- SrAuBi [I41md]: DFT (r2SCAN) mean atomic volume 31.0 Å3/atom [lab value: SrAuBi (P63/mmc): volume 28.80 Å³/atom (diffraction)]